At the RPBE level, CsTiICl2 (#123) shows a total magnetic moment per atom of 0.40 μ_B/atom.
When MnPdGe (P-62m) is measured, the net moment is 1.17 μB/atom (at 6 K). At the r2SCAN meta-GGA level, MnPdGe (manganese palladium germanide) (#189) shows a total magnetic moment per atom of 1.18 μ_B/atom.
According to HSE06 hybrid DFT, a (100) slab of TiBrCl (#129) (6.9 Å thick layer) has a total magnetic moment per atom of 0.67 μ_B/atom.
At the DFT (PBE) level, a thin film exposing the (100) face of vanadium dioxide (VO2) (t ≈ 11 Å, outermost O atoms replaced with S) shows a total magnetic moment per atom of 0.33 μ_B/atom.
At the DFT (PBEsol) level, a (100) slab of LaAgCoGe2 (lanthanum silver cobalt germanide) (#119) (6.3 Å thick layer) shows a total magnetic moment per atom of 0.02 μ_B/atom.
At the DFT (PBE) level, a (101) slab of CuAl2-type chromium diantimonide (8.6 Å thick layer) shows a total magnetic moment per atom of 0.80 μ_B/atom.
As measured, MnSb (P63/mmc) has a saturation moment per atom of 1.76 μB (extrapolated to 0 K). According to WC, manganese antimonide (MnSb) (#194) has a total magnetic moment per atom of 1.42 μ_B/atom.
According to DFT (PBEsol), the (001) surface of Pd2Ni3 (Immm) (13.3 Å film) has a total magnetic moment per atom of 0.56 μ_B/atom.
At the DFT (PBE) level, the (110) surface of MnCoPdNi (Pmm2) (8.5 Å film) shows a total magnetic moment per atom of 1.61 μ_B/atom.
At the DFT (PBEsol) level, La3TiAl2O9 (lanthanum titanium aluminum oxide) (#164) shows a total magnetic moment per atom of 0.06 μ_B/atom.
According to DFT (PBEsol), rutile molybdenum dioxide has a total magnetic moment per atom of 0.62 μ_B/atom.
At the DFT-LDA level, Mn2Co2Al3In (Fmmm) (remark: doubtful) shows a total magnetic moment per atom of 0.40 μ_B/atom.
At the DFT-LDA level, ZrVH4 (zirconium vanadium hydride) (#166) (remark: doubtful) shows a total magnetic moment per atom of 0.00 μ_B/atom.
According to DFT (PBE), a (010) slab of CrZn2Te3 (chromium zinc telluride) (#44) (13.2 Å thick layer) has a total magnetic moment per atom of 0.67 μ_B/atom.
Experimentally, CrCo2Al (Fm-3m) has a saturation moment per atom of 0.325 μB (low temperature compared to Tc, SQUID magnetometry). According to optB86b-vdW, CrCo2Al intermetallic (#225) has a total magnetic moment per atom of 0.75 μ_B/atom.
According to vdW-DF-cx, Be3FeCoZn3 intermetallic (#115) has a total magnetic moment per atom of 0.24 μ_B/atom.
As measured, CoFe (Pm-3m) has a saturation moment per atom of 2.4 μB (nearly complete atomic order). At the DFT (PBE) level, B2 CoFe shows a total magnetic moment per atom of 2.27 μ_B/atom.
According to DFT (PBE), a (110) slab of CoPt2Ni intermetallic (#47) (8.7 Å thick layer) has a total magnetic moment per atom of 0.87 μ_B/atom.
According to r2SCAN meta-GGA, a (11-20) slab of CoCu intermetallic (#187) (8.7 Å thick layer) has a total magnetic moment per atom of 0.93 μ_B/atom.
According to DFT (PBEsol), CdNi2O4 (Fd-3m) has a total magnetic moment per atom of 0.28 μ_B/atom.
At the DFT (PBE) level, a (11-20) slab of CoAgAl intermetallic (#156) (4.2 Å thick layer) shows a total magnetic moment per atom of 0.50 μ_B/atom.
According to rev-vdW-DF2, a 2D sheet of MnFeTe2 (manganese iron telluride) (#115) (N = 4 layers) has a total magnetic moment per atom of 0.95 μ_B/atom.
At the DFT (PBE) level, the (111) surface of L12 Fe3Ga (Pm-3m) (8.4 Å film) shows a total magnetic moment per atom of 1.82 μ_B/atom.
According to DFT (PBE), Suzuki-type Na6MnCl8 has a total magnetic moment per atom of 0.33 μ_B/atom.